Formula; Space group; Case; experiment; Theory; Remark; Result
TeZn; F-43m; -; volume = 28.22 Å³/atom (diffraction); PBE+D3(BJ); -; volume 28.5 Å³/atom
rutile-type O2Ru; -; -; -; GGA-PBEsol; -; resistivity times mean free path, ρλ (along c) 10.98 10⁻¹⁶ Ω m²
Ag; Fm-3m; shear strain of +3% between the [110] and [001] directions; unstrained Ag (Fm-3m): plasma energy = 9 eV (approximate, Drude plasma energy); AM05; -; "density of states within about 0.2 eV of the Fermi level 0.257 states/eV per atom; mean Fermi velocity 14.45 10⁵ m/s; Drude plasma energy (mean over directions) 9.292 eV; resistivity times mean free path, ρλ (mean over directions) 8.416 10⁻¹⁶ Ω m²; shear stress 1.366 GPa"
hcp Cd; -; +0.8% strain applied along the [0001] axis; -; r²SCAN; without LO-TO splitting; highest zone-center phonon frequency 81 cm-1
rock salt MgS; -; +3% strain applied along the [001] axis; -; GGA-PBEsol; -; "longitudinal speed of sound in a polycrystal 7.313 km/s; transverse speed of sound in a polycrystal 4.434 km/s; elastic Debye temperature 559.9 K"
MgO2Zn; P-6m2; -; -; GGA-PBEsol; -; lowest optical phonon at the zone centre (negative if imaginary) 196.4 cm⁻¹
BGa3P4; P-43m; -; -; PET-MAD-S 1.6 (machine-learned potential); -; bulk modulus 95 GPa
AlAs2Ga; P3m1; +3.6% strain applied along the [0001] axis; -; GFN1-xTB (tight binding); -; "energy relative to the unstrained cell 9.652 meV/atom; uniaxial stress, positive in tension 3.699 GPa"
AlMoRu2; Fm-3m; -; -; LDA; -; "elastic constant C44 121.8 GPa; Poisson's ratio (Hill average) 0.339; longitudinal speed of sound in a polycrystal 6.456 km/s; transverse speed of sound in a polycrystal 3.184 km/s; elastic Debye temperature 445.8 K"
NSc2Se; P4/mmm; -; -; PET-OMAD-S (machine-learned potential); -; volume 15.4 Å³/atom
AlAsGa2P2; I-4m2; -; -; PET-OMat-S (machine-learned potential); -; "shear modulus (Hill average) 44.73 GPa; Young's modulus (Hill average) 111.2 GPa; elastic constant C11 139.4 GPa; elastic constant C12 26.19 GPa; elastic constant C13 51.34 GPa; elastic constant C33 112.2 GPa"
LaP4Sc3; Pm-3m; -; -; GGA-PBEsol; -; volume 20.5 Å³/atom
L12 Al3Sc; -; +2.4% biaxial strain parallel to (111), zero out-of-plane strain; -; r²SCAN; -; "density of states within about 0.2 eV of the Fermi level 0.326 states/eV per atom; mean Fermi velocity 7.291 10⁵ m/s; Drude plasma energy (mean over directions) 5.785 eV; Drude plasma energy (in the basal plane) 5.780 eV; Drude plasma energy (along c) 5.795 eV; resistivity times mean free path, ρλ (mean over directions) 13.49 10⁻¹⁶ Ω m²"
NbW7; Pm-3; -; -; GGA-PBEsol; -; formation energy 0.13 eV/atom
InN3ScY; P3m1; -; -; GGA-PBEsol; -; static dielectric constant 45.7
Mg3STe2; I-4m2; -; -; PBEsol+D3; -; "hole mass (harmonic mean over directions) 0.473 m_e; shear modulus (Hill average) 12.60 GPa; Young's modulus (Hill average) 34.72 GPa; elastic constant C11 72.14 GPa; elastic constant C12 34.77 GPa"
Al3CuIr; P3m1; -; -; r²SCAN; -; formation energy -0.66 eV/atom
B2 CaTl; -; -; -; GGA-PBEsol; without LO-TO splitting; highest zone-center phonon frequency 133 cm-1
rock salt SSr; -; -; volume = 27.27 Å³/atom (diffraction); GGA-PBE; -; volume 28.0 Å³/atom
β1-Cu3Al; Fm-3m; at 20 GPa; -; r²SCAN; -; volume 10.9 Å³/atom
GeNbTa; P3m1; -; -; GGA-PBE; -; "density of states within about 0.2 eV of the Fermi level 0.535 states/eV per atom; mean Fermi velocity 3.952 10⁵ m/s"
D022 Al3Nb; -; -; "a = 3.844, c = 8.605 Å (D022); Al3Nb (DO22, I4/mmm): density = 4.5 g/cm³ (approximate)"; GGA-PBEsol; -; "lattice constant a 3.823 Å; lattice constant c 8.567 Å; density 4.611 g/cm³; mean distance to the nearest neighbour 2.703 Å"
BN; F-43m; +1% biaxial strain in the (111) plane; -; non-SCC DFTB (tight binding); -; "hole mass (harmonic mean over directions) 0.641 m_e; energy relative to the unstrained cell 2.774 meV/atom; mean in-plane stress, positive in tension 6.816 GPa"
AuPdSbSn; P3m1; -; -; r²SCAN; -; bulk modulus 100 GPa